Simulation summary

SrCa3Hf4O12 [Pm] by HSE06 => lattice parameter a 5.614 angstrom, b lattice parameter 8.028 angstrom, c-axis length 5.754 angstrom
MgGa5 [C2/m] by PBEsol => lattice parameter a 9.667 angstrom, b lattice parameter 4.009 angstrom, c-axis length 5.867 angstrom, mass density 5.785 g/cm^3, average nearest-neighbor distance 2.856 angstrom, conventional-cell β 109.7 deg
SrPdAgGe2 [I-4m2], Sb(Ge), 1/10 substitution by r²SCAN => lattice parameter a 4.488 angstrom, c-axis length 10.42 angstrom, average distance from the impurity site to the 5 nearest atoms 2.775 angstrom, relative change in volume per atom 2.088 %
Sr3Ga2GeSi [C2], Sb substituting for Ge, 1 in 5 by r²SCAN => lattice parameter a 6.386 angstrom, b lattice parameter 19.02 angstrom, c-axis length 4.201 angstrom, average distance from the impurity site to the 2 nearest atoms 2.727 angstrom, relative change in volume per atom 0.962 %
Cs2Bi2O5 [P1], N(O) (site 5 of 5), with 10% nitrogen by PBEsol => lattice parameter a 5.961 angstrom, b lattice parameter 6.476 angstrom, c-axis length 7.135 angstrom, average distance from the impurity site to the 2 nearest atoms 2.154 angstrom, relative change in volume per atom 1.211 %
antiferrodistortive strontium titanium trioxide, vanadium-for-strontium substitution, 1/8 substitution by r²SCAN => lattice parameter a 5.484 angstrom, c-axis length 7.790 angstrom, average distance from the impurity site to the 12 nearest atoms 2.706 angstrom, relative change in volume per atom -1.703 %
HfTi4NbN6 [Pm], Pb(Ti) (site 4 of 4), 1/8 substitution by r²SCAN => lattice parameter a 5.419 angstrom, b lattice parameter 3.148 angstrom, c-axis length 7.539 angstrom, average distance from the impurity site to the 6 nearest atoms 2.389 angstrom, relative change in volume per atom 6.242 %
CoHfF6 [Fm-3m], Fe(Co), 1/4 substitution by r²SCAN => lattice parameter a 8.048 angstrom, average distance from the impurity site to the 6 nearest atoms 2.003 angstrom, relative change in volume per atom 0.757 %
Ga3AlP2Sb2 [C2], Se(P), 1/8 substitution by r²SCAN => lattice parameter a 12.88 angstrom, b lattice parameter 5.850 angstrom, c-axis length 5.850 angstrom, average distance from the impurity site to the 4 nearest atoms 2.567 angstrom, relative change in volume per atom 1.641 %
La2ScAlO6 [P2_1/c], Ca(Sc), 1/4 substitution by r²SCAN => lattice parameter a 5.593 angstrom, b lattice parameter 5.587 angstrom, c-axis length 9.631 angstrom, average distance from the impurity site to the 6 nearest atoms 2.222 angstrom, relative change in volume per atom 2.023 %
WN [P63mc], In substituting for W (site 2 of 2), 1 in 16 by r²SCAN => lattice parameter a 5.749 angstrom, c-axis length 5.798 angstrom, average distance from the impurity site to the 6 nearest atoms 2.308 angstrom, relative change in volume per atom 1.623 %
Zr2Nb, slab cut parallel to the (100) plane, thickness: approx. 8 Å by PBEsol => lattice parameter a 3.308 angstrom, b lattice parameter 11.30 angstrom, average nearest-neighbor distance 2.857 angstrom, geometric thickness (center to center of the outermost atoms) 6.462 angstrom
rhombohedral KNbO3 [R3m], Ra substituting for K, 1 in 7 by r²SCAN => lattice parameter a 5.682 angstrom, c-axis length 6.966 angstrom, average distance from the impurity site to the 12 nearest atoms 2.843 angstrom, relative change in volume per atom -0.211 %
Sn3Te2S2 [P-1], Sb(Te), 1/10 substitution by r²SCAN => lattice parameter a 4.099 angstrom, b lattice parameter 6.927 angstrom, c-axis length 7.880 angstrom, average distance from the impurity site to the 5 nearest atoms 3.074 angstrom, relative change in volume per atom -0.515 %
TaW3S7Te [P1], Cl substituting for S (site 3 of 7), 1 in 14 by r²SCAN+D3(BJ) => lattice parameter a 3.250 angstrom, b lattice parameter 5.610 angstrom, c-axis length 13.03 angstrom, average distance from the impurity site to the 3 nearest atoms 2.496 angstrom, relative change in volume per atom 0.051 %
Ti2NbSn [P4_2/mmc], Ge(Sn), 1/8 substitution by r²SCAN => lattice parameter a 5.259 angstrom, c-axis length 5.186 angstrom, average distance from the impurity site to the 12 nearest atoms 2.835 angstrom, relative change in volume per atom -1.174 %
BaZn2GaP [I4mm], Cs substituting for Ba, 1 in 5 by r²SCAN => lattice parameter a 4.554 angstrom, c-axis length 10.22 angstrom, average distance from the impurity site to the 18 nearest atoms 3.511 angstrom, relative change in volume per atom 1.308 %
IrCoGe2 [Fm-3m], Ga(Ge), 1/16 substitution by r²SCAN => lattice parameter a 6.022 angstrom, average distance from the impurity site to the 8 nearest atoms 2.615 angstrom, relative change in volume per atom -0.418 %
Sc2InN3 [P2/m], Hg(In), 1/4 substitution by r²SCAN => lattice parameter a 5.592 angstrom, b lattice parameter 3.234 angstrom, c-axis length 7.909 angstrom, average distance from the impurity site to the 6 nearest atoms 2.381 angstrom, relative change in volume per atom 0.921 %
CaY2Al9 [R-3m], Hf(Ca), 1/4 substitution by r²SCAN => lattice parameter a 5.587 angstrom, c-axis length 26.21 angstrom, average distance from the impurity site to the 20 nearest atoms 3.453 angstrom, relative change in volume per atom -0.758 %
L12 Pt3Sn [Pm-3m], Ga substituting for Sn, 1 in 8 by r²SCAN => lattice parameter a 4.011 angstrom, average distance from the impurity site to the 12 nearest atoms 2.800 angstrom, relative change in volume per atom -1.025 %
Sc3Au2CuZn3 [P-62m] by r²SCAN => lattice parameter a 7.052 angstrom, c-axis length 3.638 angstrom, mass density 8.357 g/cm^3, average nearest-neighbor distance 2.654 angstrom, shortest interatomic contact 2.493 angstrom
Ag3Cu [P4/nmm] by r²SCAN => lattice parameter a 2.882 angstrom, c-axis length 15.23 angstrom
RuIrNi2Al4 [R-3m], Cu substituting for Ir, 1 in 4 by r²SCAN => lattice parameter a 4.140 angstrom, c-axis length 20.33 angstrom, average distance from the impurity site to the 8 nearest atoms 2.524 angstrom, relative change in volume per atom -0.442 %
FrLiHgS2 [I-4m2] by r²SCAN => lattice parameter a 4.295 angstrom, c-axis length 14.50 angstrom
Ga2NAs [R3m] by r²SCAN => lattice parameter a 3.595 angstrom, c-axis length 17.99 angstrom
ZnIn2S4 (zinc thioindate) [R3m] by r²SCAN+D3(BJ) => lattice parameter a 3.873 angstrom, c-axis length 73.27 angstrom, mass density 4.429 g/cm^3, average nearest-neighbor distance 2.436 angstrom, avg. interlayer spacing 12.21 angstrom; vs experimental value: a = 3.87, c = 74.15 Å (diffraction); ZnIn2S4 (layered hexagonal): density 4.38 g/cm³
Y2AuAg3 [P4mm] by r²SCAN => lattice parameter a 3.730 angstrom, c-axis length 9.116 angstrom, mass density 9.143 g/cm^3, average nearest-neighbor distance 2.990 angstrom, shortest interatomic contact 2.978 angstrom
AlB2-type magnesium diboride [P6/mmm], P(B), 1/48 substitution by r²SCAN => lattice parameter a 3.082 angstrom, c-axis length 3.527 angstrom, average distance from the impurity site to the 3 nearest atoms 1.913 angstrom, relative change in volume per atom 1.373 %
TiB [Pnma], Ga substituting for B, 25% Ga by r²SCAN => lattice parameter a 6.404 angstrom, b lattice parameter 3.152 angstrom, c-axis length 4.740 angstrom, average distance from the impurity site to the 2 nearest atoms 2.133 angstrom, relative change in volume per atom 12.93 %
Nb3B2 [P4/mbm], S(B), 1/12 substitution by r²SCAN => lattice parameter a 6.233 angstrom, c-axis length 3.317 angstrom, mean separation between the doped site and its nearest neighbour (NN) 2.169 angstrom, relative change in volume per atom 1.519 %
Y2Sc2BBr5 [C2/m] by r²SCAN => lattice parameter a 17.31 angstrom, b lattice parameter 3.811 angstrom, c-axis length 8.116 angstrom